r2SCAN+rVV10 gives tetragonal ZrGaNi<sub>6</sub> in P4/mmm an atomic volume of 11.8 Å³/atom.
DFT (LDA) predicts that orthorhombic C<sub>2</sub>H<sub>3</sub>P<sub>5</sub>O<sub>2</sub> in P2<sub>1</sub>2<sub>1</sub>2<sub>1</sub> has an atomic volume of 14.2 Å³/atom.
MACE-MPA-0 (machine-learned potential) gives tetragonal NaZnSb in P4/nmm (-1.5% biaxial strain in the (001) plane) an atomic volume of 24.9 Å³/atom. Experiment gives unstrained NaZnSb (P4/nmm) a volume of 24.61 Å³/atom (diffraction).
DFT-PBEsol predicts that Y6WSe12 in R-3 has an atomic volume of 25.5 Å³/atom.
PET-OMat-S (machine-learned potential) gives tetragonal Sr<sub>2</sub>Au<sub>3</sub>ZnGa<sub>4</sub> in P-4m2 an atomic volume of 21.9 Å³/atom.
DFT (r2SCAN) predicts that monoclinic La<sub>4</sub>LuZr<sub>3</sub>Bi<sub>2</sub>Sb<sub>2</sub> in C2 has an atomic volume of 29.4 Å³/atom.
EAM (force field) gives orthorhombic CoPt<sub>2</sub>Cu<sub>3</sub> in Pmmm (+0.5% biaxial strain in the (001) plane) an atomic volume of 12.4 Å³/atom.
PBE+U gives triclinic Mn<sub>2</sub>Co<sub>2</sub>Nb<sub>2</sub>O<sub>9</sub> in P1 an atomic volume of 11.7 Å³/atom.
SOGGA gives YHf2Al4 in I4/mmm an atomic volume of 19.7 Å³/atom.
LAK predicts that cubic ordered HfRhSb<sub>0.75</sub>As<sub>0.25</sub> in P-43m has an atomic volume of 20.6 Å³/atom.
DFT (r2SCAN) gives Fe2TeSeS2 in Pm (at 8 GPa) an atomic volume of 15.5 Å³/atom.
DFT (r2SCAN) predicts that tetragonal Zn<sub>2</sub>HgS<sub>2</sub>Te in I-4m2 (at 1.5 GPa) has an atomic volume of 24.0 Å³/atom.
SevenNet-0+D3(BJ) (machine-learned potential) gives HfSn4S4Se6 in P3m1 an atomic volume of 23.8 Å³/atom.
hybrid DFT (HSE06) predicts that orthorhombic Pd<sub>4</sub>NiAgSn<sub>2</sub> in Pmmm has an atomic volume of 15.8 Å³/atom.
MACE-MPA-0 (machine-learned potential) predicts that tetragonal MgTa<sub>2</sub>O<sub>6</sub> in P4<sub>2</sub>/mnm (-3% biaxial strain in the (001) plane) has an atomic volume of 11.3 Å³/atom. Experimentally, unstrained MgTa2O6 (P42/mnm) has a volume of 11.38 Å³/atom (diffraction).
rev-vdW-DF2 predicts that Pt3In in I4/mmm has an atomic volume of 16.6 Å³/atom. Experiment gives Pt3In (Pm-3m) a volume of 15.86 Å³/atom (diffraction).
rev-vdW-DF2 predicts that trigonal Bi<sub>2</sub>SbTe<sub>3</sub> in P-3m1 has an atomic volume of 34.0 Å³/atom.
DFT (r2SCAN) predicts that trigonal ordered Si<sub>0.25</sub>Ge<sub>0.75</sub> in P3m1 (-1.5% biaxial strain in the (0001) plane) has an atomic volume of 21.5 Å³/atom.
DFT-PBEsol predicts that schneiderhöhnite (Fe<sub>4</sub>As<sub>5</sub>O<sub>13</sub>) (remark: not the ground state; doubtful: the cell isn't fully relaxed) has an atomic volume of 13.3 Å³/atom. As measured, it has a volume of 13.43 Å³/atom (diffraction).
DFT-PBEsol predicts that orthorhombic ScTaC<sub>2</sub> in Pmmn has an atomic volume of 11.5 Å³/atom.
DFT-PBEsol gives CaBi2O6 in P-31m an atomic volume of 14.8 Å³/atom.
PET-OMAD-S (machine-learned potential) gives rhombohedral Cu<sub>3</sub>Bi in R-3m an atomic volume of 15.4 Å³/atom.
EAM (force field) predicts that tetragonal TaAg<sub>8</sub> in I4/mmm has an atomic volume of 17.7 Å³/atom.
DFT-PBEsol predicts that trigonal Sn<sub>2</sub>BeCd<sub>3</sub>Se<sub>6</sub> in P3m1 has an atomic volume of 28.5 Å³/atom.